Calculated properties

HgGeSe2 (P-6m2) by rVV10 → DOS within ~0.2 eV of EF 0.333 states/eV per atom
Y₂Ti₂O₃S₃ (#115) by DFT (PBE) (remark: doubtful) → net spin moment 0.10 μB/atom
WMo₂S₆ (#8), [010] axis strained uniaxially by -1.5% by PBE+D3(BJ) → mean atomic volume 17.1 Å³/atom
TiCo₂Al (#123), +2% (001) biaxial strain by DFT (PBE) → lattice parameter a 3.005 Å, c-axis lattice parameter 5.603 Å, mass per unit volume 6.327 g/cm^3, avg. NN distance rNN 2.544 Å, shortest Al–neighbor distance in the first coordination shell 2.546 Å, first-shell Al bond distance (max.) 2.546 Å
Co₂Pt₃Si₁₀ (#139), pressurized to 4.5 GPa by r2SCAN meta-GGA → mean atomic volume 14.1 Å³/atom
ordered GaSe₀.₅S₀.₅ (#187), [11̄00] axis strained uniaxially by +1% by optB88-vdW → hole conductivity effective mass (directional harmonic mean) 0.270 m₀
TaMo3S8 (Pmm2), -1.6% uniaxial strain along [001] by GFN1-xTB (tight binding) (remark: doubtful: it relaxed to a cell whose proportions differ from the given one's by over 8%) → DOS within ~0.4 eV of EF 0.296 states/eV per atom, strain energy 2.112 meV/atom, uniaxial tensile stress (negative in compression) -2.416 GPa
Sr₃AsSb (#221), pressurized to 1.5 GPa by DFT (PBEsol) (remark: doubtful: the gap is so narrow that the bands may be inverted) → me* 0.03 m₀
YScInN₃ (#156) by r2SCAN+rVV10 → elastic modulus C33 362.8 GPa, elastic modulus C44 97.56 GPa, Voigt-Reuss-Hill Poisson ratio ν_VRH 0.252, polycrystalline P-wave velocity 7.359 km/s, transverse sound velocity vt of the polycrystalline aggregate 4.239 km/s, Debye characteristic temperature from elastic data 599.6 K
Al2Se2Te (R3m) by optB88-vdW → ΔEf -0.69 eV per atom
ordered Mg₀.₄Zn₀.₆Se (#160) by AM05 → mean atomic volume 24.8 Å³/atom
BP (#187), -2% (0001) biaxial strain by rev-vdW-DF2 → lowest zone-center optical phonon frequency (negative if imaginary) 43.42 cm-1
cubic CdF₂ by GW (G₀W₀@PBE) → computed band gap 5.60 eV; vs expt.: band gap 8.0 eV (cubic fluorite)
Ca₃CdO₄ (#65) by DFT (PBEsol) → mean atomic volume 13.4 Å³/atom
Sc₂AlN₃ (#12) by r2SCAN meta-GGA → hole conductivity effective mass (directional harmonic mean) 0.434 m₀
Ge₅Si₉ (#160), [0001] axis strained uniaxially by +0.75% by Tersoff (force field) → mean atomic volume 21.0 Å³/atom
ordered Zn₀.₇₅Hg₀.₂₅Te (#215), ordered P4̄2m structure by PW91 (remark: doubtful: it includes the strain energy of another functional's geometry) → ΔE relative to the P4̄3m configuration -0.100 meV/atom
ZrTaTi₆Si₈ (#25) by r2SCAN meta-GGA → lattice parameter a 3.638 Å, lattice parameter b 7.624 Å, c-axis lattice parameter 8.686 Å, mass per unit volume 5.404 g/cm^3, avg. NN distance rNN 2.625 Å
ordered Mg₀.₂₅Zn₀.₇₅O (#9) by GLLB-SC → me* 0.30 m₀
LiLaIn₆ (#123) by DFT (PBEsol) (remark: doubtful: the k-mesh, or the interpolation on it, may be too coarse) → lattice parameter a 4.647 Å, c-axis lattice parameter 8.970 Å, mass per unit volume 7.155 g/cm^3, avg. NN distance rNN 3.158 Å, shortest La–neighbor distance in the first coordination shell 3.286 Å
rock salt GaN (#225) by DFT (PBEsol) (remark: without LO-TO splitting) → highest-frequency Γ mode without LO–TO splitting 242 cm-1; vs expt.: GaN (F-43m): highest zone-centre phonon 552 cm⁻¹
2H-SiC, initialized in the wurtzite phase by r2SCAN meta-GGA (remark: doubtful: it includes the strain energy of another functional's geometry) → total energy with respect to the P3m1 structure 3.15 meV/atom
Fe₂CoAg (#47) by DFT (PBEsol) → mass per unit volume 9.214 g/cm^3, avg. NN distance rNN 2.435 Å, lattice parameter a 2.675 Å, lattice parameter b 3.451 Å, c-axis lattice parameter 5.438 Å, ⟨d⟩ from the Ag site to its 12 NNs 2.691 Å
Lu₄AlNbO₁₀ (#9), +3% (001) biaxial strain by DFT (PBE) → me* 0.57 m₀